Simulation summary

r²SCAN run on BaSrCu3O5 [Amm2], -2% biaxial strain in the (001) plane finished: distance from O to its farthest first-shell neighbor = 2.082 Å, out-of-plane strain normal to (001) = 1.885 %
PBEsol run on Cu2Al2S3O [Pm] (remark: doubtful) finished: direction-averaged hole mass mh (harmonic mean) = 0.811 m₀
PBEsol run on rock salt BaTe, at 1 gigapascals finished: average lattice thermal conductivity at 300 K = 9.668 W m-1 K-1, mean κ_lat of the monoisotopic crystal at T = 300 K = 9.939 W m-1 K-1
r²SCAN run on CrBa2SbO6 [Fm-3m, no. 225] finished: ΔEf = -2.5 eV per atom
r²SCAN run on CsAsF4 [C2, no. 5] finished: cell volume per atom = 21 Å³/atom; vs measured: CsAsF4 (P21): volume 21.10 Å³/atom (diffraction)
r²SCAN run on TiCoAl [I4mm] finished: ΔEf = -0.4 eV per atom
r²SCAN run on Tl2SCl6 [Immm, no. 71], constrained to the K2SCl6 lattice finished: calculated minimum direct energy gap = 2.438 eV
r²SCAN run on kesterite-type ZnCu2GeS4 (remark: without LO-TO splitting) finished: highest-frequency Γ mode without LO–TO splitting = 367 cm-1
PBEsol run on GaBiO3 [Pcca, no. 54], (010) in-plane biaxial strain of +1.5%, no out-of-plane cell relaxation finished: minimum optical phonon frequency ω_min at the Γ point (imaginary modes negative) = 15.31 cm-1, average high-frequency dielectric constant = 5.273, static refractive index n(0) averaged over directions = 2.296
MACE-MPA-0 (machine-learned potential) run on VTi2HfN4 [P3m1, no. 156] (remark: without LO-TO splitting) finished: highest-frequency Γ mode without LO–TO splitting = 622 cm-1
r²SCAN run on LuNaK2F6 [I4/m, no. 87], constrained to the Rb2NaLuF6 lattice finished: mean nearest-neighbour distance = 2.274 Å, average distance from the K site to its 12 nearest neighbors = 3.111 Å
rev-vdW-DF2 run on MoTaN [P4/nmm, no. 129] finished: cell volume per atom = 12 Å³/atom; vs measured: volume 12.34 Å³/atom (diffraction)
PBEsol run on β-W-type InNb3, at 3 gigapascals finished: N(E) within ~0.2 eV of EF = 1.525 states/eV per atom
LDA run on PtNO2F6 [Cmmm, no. 65], at 1.5 gigapascals finished: N(E) within ~0.2 eV of EF = 0.727 states/eV per atom, spin polarisation near the Fermi level = -53.88 %, highest spin magnetic moment among all atomic sites = 0.434 μ_B
PBEsol run on Y2TiNbGe2 [P-4m2] finished: total magnetic moment per atom = 0.0 μB per atom
HSE06 run on BiCu2Hg [Pmmn, no. 59] finished: N(E) within ~0.2 eV of EF = 0.271 states/eV per atom
HSE06 run on BiEr2Te [R-3m, no. 166], constrained to the Y2BiTe lattice finished: calculated energy band gap = 0.0 eV
r²SCAN-L run on Zn3S2Te [I-4m2, no. 119], uniaxially strained by -1% along [001] finished: cell volume per atom = 22 Å³/atom
rVV10 run on ZrSn2S4Te2 [P3m1, no. 156] finished: ΔEf = -0.6 eV per atom
HSE06 run on Mn2DyGeSi [I4mm, no. 107] finished: total magnetic moment per atom = 2.6 μB per atom
MACE-MPA-0 (machine-learned potential) run on Ta2SrCa3O9 [P6_3/m, no. 176] finished: shear modulus (VRH average) = 42.18 GPa, E_Hill = 109.9 GPa, elastic stiffness c11 = 170.0 GPa, elastic stiffness c12 = 80.64 GPa, elastic stiffness c13 = 52.33 GPa, elastic stiffness c33 = 136.1 GPa
HSE06 run on Cs3Rb2AgSb2 [R-3m] finished: calculated energy band gap = 1.5 eV
r²SCAN run on HgNa2SiSe4 [I-42m, no. 121] finished: ΔEf = -0.8 eV per atom
PET-OMAD-S (machine-learned potential) run on GaAl4Sb5 [I-4m2] finished: shear modulus (VRH average) = 28.59 GPa, E_Hill = 71.37 GPa, elastic stiffness c11 = 91.10 GPa, elastic stiffness c12 = 16.10 GPa, elastic stiffness c13 = 34.36 GPa, elastic stiffness c33 = 73.64 GPa
r²SCAN run on Ba4SSe3 [R-3m] finished: calculated energy band gap = 2.4 eV
PBEsol run on CsSrTlI6 [P312] finished: bulk elastic modulus = 7 GPa
SevenNet-l3i5 (machine-learned potential) run on ZnHgCd2Te3S [Pmm2, no. 25] finished: shear modulus (VRH average) = 13.90 GPa, E_Hill = 37.07 GPa, maximum phonon frequency at Γ (simulation cell) = 232.7 cm-1, νH = 0.334, aggregate compressional wave velocity VP = 3.076 km s⁻¹, transverse wave speed cT in a polycrystalline solid = 1.536 km s⁻¹
r²SCAN run on Pb2Co2ZrLa [P-3m1, no. 164] finished: ΔEf = -0.3 eV per atom
r²SCAN run on Mn2SnSe4 [P2/m] finished: minimum optical phonon frequency ω_min at the Γ point (imaginary modes negative) = 64.84 cm-1
PBEsol run on InGaPSb [P3m1], +6.75% shear strain between [0001] and [1-100] finished: minimum optical phonon frequency ω_min at the Γ point (imaginary modes negative) = 41.84 cm-1
PBEsol run on Rb2PbF2Cl2 [I4/mmm] (remark: without LO-TO splitting) finished: highest-frequency Γ mode without LO–TO splitting = 196 cm-1
PET-OMAD-S (machine-learned potential) run on AlNbTiC [P6_3mc, no. 186] finished: minimum optical phonon frequency ω_min at the Γ point (imaginary modes negative) = 84.38 cm-1